Simulation summary

MgAgAs-type LuNiSb, pressure: 4 GPa; DFT (r2SCAN); V/N 19.4 Å³/atom; vs lab value: LuNiSb (F-43m) at ambient pressure: volume = 20.04 Å³/atom (diffraction)
triclinic Ti4Ta4CrMo (space group No. 2), -2.4% equibiaxial strain in (001); DFT (r2SCAN); V/N 16.2 Å³/atom
tetragonal CdSn4O5 (space group No. 119), with the lattice vectors of CdZn4O5; DFT (LDA); DOS within ~0.2 eV of E_F 0.208 states/eV per atom
trigonal Cd3Mn3S2Se4 (space group No. 164); DFT (r2SCAN) (remark: not the ground state); net spin moment 1.25 μ_B/atom
CdZn3SeTe3 (space group Amm2); DFT (r2SCAN); calculated smallest valence-to-conduction band gap at the same k-point 1.362 eV
tetragonal Zr2PdCu (space group No. 123); r²SCAN+rVV10 (remark: doubtful: it includes the strain energy of another functional's geometry); E_f -0.36 eV/atom
B11 TiAu (space group P4/nmm); PBEsol+SOC; DOS within ~0.2 eV of E_F 0.536 states/eV per atom
GaAl3N3As (space group P3m1); DFT (PBEsol) (remark: without LO-TO splitting); ω_max(Γ) 705 cm⁻¹
InGa2N3 (space group I-4m2); DFT (LDA); calculated band gap E_g 0.73 eV
CdI2-type SiS2 (space group P-3m1), +3% biaxial strain in the (0001) plane; DFT (LDA) (remark: without LO-TO splitting); ω_max(Γ) 539 cm⁻¹; vs lab value: unstrained SiS2 (bulk chain structure of edge-sharing tetrahedra, Ibam): highest zone-centre phonon = 630 cm⁻¹ (Raman)
LaYO3 (space group P-3m1), +1% uniaxial strain along [0001]; hybrid DFT (HSE06); calculated smallest valence-to-conduction band gap at the same k-point 5.507 eV
Sc3FeO (space group Pm-3m), -1.5% biaxial strain in the (111) plane; AM05; net spin moment 0.24 μ_B/atom